Computed values

## InAu<sub>5</sub> (No. 189)
PBEsol results
bulk modulus B<sub>0</sub>: 153 GPa

## Nb3Ga (Pmmn)
r2SCAN+SOC results
DOS within ~0.2 eV of E<sub>F</sub>: 0.750 states/eV per atom

## Li<sub>3</sub>Cs<sub>3</sub>As<sub>2</sub> (No. 166)
HSE06 results
lowest q = 0 optical phonon frequency ν<sub>opt</sub> (minus sign if imaginary): 32.09 cm-1

## Si2C3 (I-4m2)
DD-RSH-CAM results
theoretical E<sub>g</sub> (direct): 2.782 eV

## CuO (P42/mmc), +4.5% biaxial strain in the (100) plane
vdW-DF-cx results
lowest q = 0 optical phonon frequency ν<sub>opt</sub> (minus sign if imaginary): 153.1 cm-1

## Ba3NiO4 (I4/mmm)
r2SCAN results
remark: doubtful
reciprocal of the direction-averaged inverse hole effective mass: 2.954 m_e

## 1T-TaTe2 (P-3m1)
rVV10 results
lowest q = 0 optical phonon frequency ν<sub>opt</sub> (minus sign if imaginary): 106.0 cm-1

## Zn<sub>3</sub>Cd<sub>2</sub>S<sub>4</sub>Se (No. 119)
AM05 results
mean atomic volume: 22 Å3/atom

## F6NaRu (R-3, #148)
r2SCAN results
remark: doubtful
reciprocal of the direction-averaged inverse hole effective mass: 5.270 m_e

## palladinite (PdO)
HSE06 results
mean atomic volume: 12 Å3/atom
experiment: volume 12.23 Å³/atom (diffraction)

## Zr<sub>3</sub>SnCGe<sub>3</sub> (No. 156)
r2SCAN results
formation energy: 0.2 eV/atom

## Al<sub>4</sub>GaN<sub>2</sub>P<sub>3</sub> (No. 119)
r2SCAN results
mean atomic volume: 16 Å3/atom

## Co<sub>2</sub>LuGdSi<sub>2</sub> (No. 74)
MACE-MPA-0 (machine-learned potential) results
bulk modulus B<sub>0</sub>: 109 GPa

## ZnMgO<sub>2</sub> (No. 187), +1.6% [1-100] uniaxial strain
rigid-ion Morse (force field) results
strain energy per atom: 0.538 meV/atom
stress along the uniaxial loading direction (positive for tension): 1.027 GPa

## SrTeSO6 (R3)
rVV10 results
mean atomic volume: 21 Å3/atom

## SnRbH (No. 40)
PET-OMAD-S (machine-learned potential) results
remark: without LO-TO splitting
highest Γ-point phonon frequency: 1470 cm-1

## chalcopyrite CdGeAs<sub>2</sub>, +1.5% [110] uniaxial strain
AM05 results
mean atomic volume: 25 Å3/atom

## Mg<sub>7</sub>S<sub>2</sub>Se<sub>2</sub>Te<sub>3</sub> (No. 12)
PBEsol results
mean atomic volume: 22 Å3/atom

## Hf2VCN2 (Imm2), on the lattice of Hf2TiCN2
r2SCAN results
DOS within ~0.2 eV of E<sub>F</sub>: 0.497 states/eV per atom
direction-averaged Drude plasma frequency: 4.500 eV
orientationally averaged ρλ figure of merit: 10.69 10⁻¹⁶ Ω m²

## ZrTeSe<sub>2</sub>S<sub>2</sub> (No. 2)
r2SCAN+D3(BJ) results
mean atomic volume: 25 Å3/atom

## GaAl<sub>3</sub>O<sub>4</sub> (No. 5)
r2SCAN results
volumetric mass density: 3.481 g cm⁻³
avg. NN distance r<sub>NN</sub>: 1.891 Å
a-axis lattice constant: 4.992 Å
unit-cell parameter b: 8.288 Å
unit-cell parameter c: 4.995 Å
β angle of the conventional unit cell: 97.67 deg

## wurtzite AlAs (P63mc)
r2SCAN results
remark: without LO-TO splitting
highest Γ-point phonon frequency: 365 cm-1
experiment: AlAs (zinc blende, F-43m): highest zone-centre phonon 363 cm⁻¹ (Raman)

## PtNiSi (P3m1)
AM05 results
DOS within ~0.2 eV of E<sub>F</sub>: 0.410 states/eV per atom

## ZnCu<sub>2</sub>Br<sub>4</sub> (No. 121)
r2SCAN results
static k value: 6